crystal & symmetry & case & theory & remark & result & lab value \\
\hline
Ruddlesden-Popper Sr$_{2}$ZrO$_{4}$ & #139 & under uniaxial strain of -1.6% in the [001] direction & GLLB-SC & doubtful & electron effective mass 0.62 m_e & - \\
ordered CdSe$_{0.5}$Te$_{0.5}$ & #31 & - & r²SCAN & - & mean atomic volume 32.0 Å³ per atom & - \\
low-temperature 2H-barium manganite & - & under uniaxial strain of -0.5% in the [0001] direction & PBEsol & - & largest on-site spin moment 2.695 Bohr magnetons; E$_{strain}$ 0.316 meV atom⁻¹; uniaxial tensile stress (negative in compression) -1.093 GPa & BaMnO3 (P63cm): ordered moment = 1.31 μB (for Mn, at 1.7 K, by neutron diffraction, on a powder) \\
ordered GaSe$_{0.5}$S$_{0.5}$ & - & ultrathin sheet, +2% uniaxial strain along the shortest lattice vector & HSE06 & - & theoretical E$_{g}$ 2.77 eV & - \\